DFT results

PbZn3Te4 (lead zinc telluride) (R3m, #160) by DFT-r2SCAN (remark: without LO-TO splitting) → ω_max(Γ) 179 cm-1
As2B3InSb2 (Amm2, #38) by HSE12s (remark: without LO-TO splitting) → ω_max(Γ) 633 cm-1
Nb-Fe-Co compound Nb2Fe3Co (R-3m, #166) by MACE-MPA-0 (machine-learned potential) (remark: without LO-TO splitting) → ω_max(Γ) 303 cm-1
S3SeVZr (Cm, #8) by r2SCAN+D3(BJ) (remark: without LO-TO splitting) → ω_max(Γ) 352 cm-1
ordered Hf0.5Ti1.5MoPt (I4mm, #107), (110) biaxial strain, ε = -1.2% by DFT-r2SCAN (remark: without LO-TO splitting) → ω_max(Γ) 307 cm-1
TiIrRhIn (I-4m2), -1% biaxial strain in the (001) plane by DFT-PBEsol (remark: without LO-TO splitting) → ω_max(Γ) 250 cm-1
ordered Ga0.5Al0.5P (Pmm2, #25) by r2SCAN+D3(BJ)-ATM (remark: without LO-TO splitting) → ω_max(Γ) 462 cm-1
MgHgTe2 (Pmn21), at 4 GPa by DFT-HSE06 (remark: doubtful: two programs disagree under PBEsol; without LO-TO splitting) → ω_max(Γ) 294 cm-1
lithium metatitanate (Cmmm, #65) by DFT-PBEsol (remark: without LO-TO splitting) → ω_max(Γ) 650 cm-1
C11b AlCr2 (I4/mmm, #139), (110) biaxial strain, ε = +1.6% by MACE-MPA-0 (machine-learned potential) (remark: without LO-TO splitting) → ω_max(Γ) 320 cm-1
Pt4SiGe3 (Cm) by PET-OMAD-S (machine-learned potential) (remark: without LO-TO splitting) → ω_max(Γ) 374 cm-1
RbScCdBr6 (P312) by DFT-PBEsol (remark: without LO-TO splitting) → ω_max(Γ) 252 cm-1
ZrTa2NbSi2 (zirconium tantalum niobium silicide) (Cm, #8) by DFT-PBEsol (remark: without LO-TO splitting) → ω_max(Γ) 420 cm-1
La-Nb-Ru compound LaNb2Ru3 (P4/mmm, #123), +2.4% equibiaxial strain in (100), other strain components zero by DFT-HSE06 (remark: without LO-TO splitting) → ω_max(Γ) 281 cm-1
GeTe3 (P4/mmm) by PET-OMAD-S (machine-learned potential) (remark: without LO-TO splitting) → ω_max(Γ) 165 cm-1
Cd5S4Te2Zn (P3m1, #156) by DFT-r2SCAN (remark: without LO-TO splitting) → ω_max(Γ) 317 cm-1
3R-molybdenum disulphide (R3m, #160), [11-20] axis strained by +3%, remaining dimensions unchanged by rev-vdW-DF2 (remark: without LO-TO splitting) → ω_max(Γ) 449 cm-1 [experiment: unstrained MoS2 (P63/mmc): highest zone-centre phonon 470 cm⁻¹ (300 K, infrared reflectivity)]
As3Cd2PPbSn (P1, #1) by DFT-r2SCAN (remark: without LO-TO splitting) → ω_max(Γ) 309 cm-1
LuRh2PtB (lutetium rhodium platinum boride) (P4/mmm, #123) by PET-OMat-S (machine-learned potential) (remark: without LO-TO splitting) → ω_max(Γ) 587 cm-1
AuAlO2 (gold aluminum oxide) (Pna21, #33) by DFT-HSE06 (remark: without LO-TO splitting) → ω_max(Γ) 834 cm-1
TaPtCoAl (P4mm) by PET-OMat-S (machine-learned potential) (remark: without LO-TO splitting) → ω_max(Γ) 343 cm-1
MgNa2Se4Si (I-42m, #121) by DFT-PBEsol (remark: without LO-TO splitting) → ω_max(Γ) 409 cm-1
Nb-Ni compound Nb5Ni (Cmmm, #65), (001) biaxial strain, ε = +1% by MACE-MPA-0 (machine-learned potential) (remark: without LO-TO splitting) → ω_max(Γ) 205 cm-1
PdIn (Pm-3m), +2.25% uniaxial strain along [111] by DFT-r2SCAN (remark: without LO-TO splitting) → ω_max(Γ) 144 cm-1